DFT results

When cubic ScN (under biaxial strain of +0.75% in the (110) plane) is calculated with HSE12, the V/N is 11.5 Å3/atom. In experiments on unstrained ScN (Fm-3m), the volume is 11.46 Å³/atom (diffraction).

We ran r²SCAN+rVV10 on Fe2BiNbO6 (R3) and found that its net spin moment is 0.80 Bohr magnetons per atom.

We ran r²SCAN on RhPt₅Ru₄ (P4/mmm) and found that its formation energy per atom is 0.05 eV/atom.

We ran GGA-PBEsol on Y₂Pt₄ZnGa₃ (P4̄m2) (-1.2% uniaxial strain parallel to [110]) and found that its N(E) within ~0.2 eV of E_F is 0.429 states/eV per atom, its E_strain is 1.166 meV/atom and its axial stress under uniaxial loading (tensile positive) is -1.635 GPa.

When ScIn2BN4 (R3m) is calculated with GGA-PBEsol, the average electron effective mass is 0.13 m_0.

We ran optB86b-vdW on PbSnHgSe₃ (P2₁/m) and found that its theoretical band-gap energy is 0.59 eV.

When K₄HgP₂ (R3̄m) is calculated with LDA, the V/N is 33.0 Å3/atom. Experiment gives it a volume of 35.78 Å³/atom (diffraction).

We ran GGA-PBEsol on Sc₃Ni₄Zn₂ (C2/m) and found that its theoretical band-gap energy is 0.00 eV.

We ran GGA-PBEsol on V₃Mn₄Si (Pmmm) and found that its V/N is 11.2 Å3/atom.

We ran v2-sregTM on Ba4TiRuO8 (Cmmm) (-1.5% uniaxial strain along [010], other dimensions held) and found that its largest single-site spin moment (m_max) is 1.340 Bohr magnetons.

When NbFe₄Co (F4̄3m) is calculated with PET-OMat-S (machine-learned potential), the Hill shear modulus is 82.10 GPa, the E_Hill is 213.6 GPa, the C11 is 263.3 GPa, the C12 is 136.1 GPa, the C44 is 97.40 GPa and the Hill-averaged Poisson ratio is 0.301.

We ran EAM (force field) on Ta₆W₅Mo (Immm) and found that its V/N is 16.8 Å3/atom.

When Cu2ZnSiS4 (Pc) (-1% uniaxial strain along [100]) is calculated with vdW-DF-cx, the theoretical direct band gap is 2.033 eV. In the lab, unstrained Cu2ZnSiS4 (wurtz-stannite, Pmn21) shows a smallest direct gap of 3.32 eV (300 K).

We ran vdW-DF2 on V₃Te₄ (C2/m) and found that its theoretical band-gap energy is 0.00 eV.

When SrNb₂Se₆ (P3̄1m) is calculated with GGA-PBEsol, the median optical transition energy is 1.532 eV.

When Ga₂Si₂Se₇ (C2/m) is calculated with HSE (remark: doubtful: it includes the strain energy of another functional's geometry), the formation energy per atom is -0.29 eV/atom.

We ran rev-vdW-DF2 on MoF₆ (P3̄1m) (P = 0.5 GPa) and found that its V/N is 14.2 Å3/atom. In the lab, MoF6 (Pnma) at ambient pressure shows a volume of 14.16 Å³/atom (diffraction).

We ran GGA-PBEsol on Mn₂Zr₂CSi₂ (I4/mmm) and found that its D_calc is 6.284 g/cm^3, its mean nearest-neighbor separation is 2.175 Å, its lattice parameter a is 3.765 Å, its lattice constant c is 13.44 Å and its avg. NN distance at the Si site (9 neighbors) is 2.635 Å.

We ran r²SCAN on wurtzite GaAs (P63mc) (+3.6% shear strain between [0001] and [1-100]) and found that its average electron effective mass is 0.05 m_0. In experiments on unstrained GaAs (F-43m), the electron mass is 0.068 m_e (Γ valley).

We ran B3PW91 on CaZnCdSeO₆ (R3) and found that its median optical transition energy is 11.18 eV.

We ran SevenNet-0 (machine-learned potential) on Zn2GeSiP4 (I-4) and found that its V/N is 19.9 Å3/atom.

We ran BEEF-vdW on NbNi8 (I4/mmm) and found that its net spin moment is 0.10 Bohr magnetons per atom.

We ran HSE12s on Rb₃CrTe₄ (I4̄3m) (-1.5% biaxial strain in (001), no Poisson relaxation) and found that its net spin moment is 0.12 Bohr magnetons per atom.

We ran r²SCAN on Fe5BGe2 (I4/mcm) (+2% biaxial strain in the (100) plane) and found that its N(E) within ~0.4 eV of E_F is 0.627 states/eV per atom, its spin polarization near the Fermi level is -47.18 %, its largest single-site spin moment (m_max) is 2.571 Bohr magnetons, its E_strain is 6.210 meV/atom and its half-trace of the in-plane stress tensor (compression negative) is 4.456 GPa.